DFT results

Formula; Symmetry; Case; Functional; Remark; Result; measured
K2HN3C3O3; Cmcm; As substituting for C (site 2 of 2), 1 in 6; WC; -; "total spin magnetic moment of the cell 1 μ_B; largest on-site spin moment 0.211 μ_B"; -
Ba2Y2Bi2S; I4/mmm, #139; (100) face, slab thickness = 7.7 Å; DFT (PBEsol); -; vacuum work function 2.84 eV; -
GaSeS; P1; neutral Ga vacancy (next to 2 S and 2 Se), 36-atom cell, from the pure elements; SCAN+rVV10; doubtful: it includes the strain energy of another functional's geometry; formation enthalpy 2.79 eV; -
Nb2VB6; R-3m, #166; -; SevenNet-l3i5 (machine-learned potential); -; "arithmetic mean of the Voigt and Reuss shear moduli 150.9 GPa; polycrystalline Young's modulus (Hill) 387.2 GPa; ω_max(Γ) of the simulation cell 845.2 1/cm; ΔH_mix relative to VB2 (P6/mmm) and NbB2 (P6/mmm) 34.65 meV atom⁻¹; polycrystalline Poisson's ratio ν (Hill average) 0.283; polycrystalline longitudinal elastic wave velocity vl 8.959 km/s"; -
Hg2Be3Se3Te2; Cm, #8; -; DFT-LDA; doubtful: it includes the strain energy of another functional's geometry; formation energy from the elements -0.37 eV per atom; -
RbSr2TaO5; Immm, #71; (010) face, slab thickness = 6.2 Å; HSE03+SOC; -; electron affinity χ 2.26 eV; -
SrTe; P6_3/mmc, #194; (10-10) face, slab thickness = 4.0 Å; DFT-LDA; -; electron affinity χ 3.13 eV; SrTe (Fm-3m): electron affinity 2.4 eV (temperature dependence of conductivity and thermionic emission)
Sc2Ag3; I4/mmm; neutral Sc-on-Ag antisite (next to 6 Ag and 8 Sc), 25-atom cell; r2SCAN meta-GGA; -; DOS within ~0.4 eV of EF 0.752 states/eV per atom; -